Simulation summary

Q: What does DFT-HSE06 give for Mg3PdCu (Cmcm)?
A: The calculated energy gap is 0.00 eV.

Task: estimate the MACE-MPA-0 (machine-learned potential) result for Zn₅S₂SeTe₂ (I4̄m2, #119).
Answer: Hill-averaged shear modulus GH 22.05 GPa, isotropic Young's modulus in the Voigt–Reuss–Hill (VRH) scheme 57.88 GPa, c11 86.83 GPa, c12 22.67 GPa, c13 43.44 GPa and c33 70.79 GPa

Q: What does DFT-r2SCAN give for WIr2Al (P4/mmm)?
A: The c33 is 463.8 GPa, the c44 is 207.0 GPa, the Voigt-Reuss-Hill Poisson ratio ν_VRH is 0.245, the polycrystalline longitudinal sound velocity is 5.600 km s⁻¹, the aggregate shear-wave velocity VS is 3.253 km s⁻¹ and the Debye temperature (elastic) is 444.4 K.

Task: estimate the WC result for a neutral Cu vacancy in Ca2Pt3Cu (R-3m) (24-atom cell).
Answer: electronic DOS in a window of about ±0.4 eV centered on the Fermi energy 0.512 states/eV per atom

Task: estimate the HISS result for a (1 0 0)-oriented surface of Ga₂Al₃O₈ (C2/m, #12) (4.5 Å thin film).
Answer: electronic DOS in a window of about ±0.2 eV centered on the Fermi energy 0.420 states/eV per atom

Task: estimate the r2SCAN+rVV10 result for Bi at the Te position in a sheet of WSTe (1/12 substitution).
Answer: calculated widest DOS gap near the Fermi level EF 0.826 eV and calculated E_gap (HOMO-LUMO) 0.261 eV

Task: estimate the DFT (LDA) result for a (0 1 0)-oriented surface of black orthorhombic caesium lead iodide (9.5 Å thin film).
Answer: E_vac − E_VBM 5.92 eV
As measured, CsPbI3 (orthorhombic perovskite, Pnma) has an ionisation energy of 6.25 eV (film, UPS with fitted band onset).

Q: What does DFT-PBEsol give for Ag substituting for Pd in PdAu4Al (Amm2) (1 in 6)?
A: The electronic DOS in a window of about ±0.4 eV centered on the Fermi energy is 0.337 states/eV per atom.

Task: estimate the r2SCAN+rVV10 result for Ta at the Ca position (8-fold site) in Ca₃Ir₂Si₄ (C2/m, #12) (1/9 substitution).
Answer: electronic DOS in a window of about ±0.4 eV centered on the Fermi energy 0.393 states/eV per atom

Q: What does HSEsol give for SnSi₇C₂ (Cm, #8)?
A: The electronic DOS in a window of about ±0.4 eV centered on the Fermi energy is 0.019 states/eV per atom.

Q: What does DFT-r2SCAN give for ScPt₅Zn₄ (P4/mmm, #123)?
A: The E_f is -0.76 eV/atom.

Task: estimate the DFT-PBEsol result for a neutral Sb-on-Co antisite (4-fold site) in MgCo6SbAs3 (P-6m2) (33-atom cell, from the pure elements).
Answer: formation energy 3.76 eV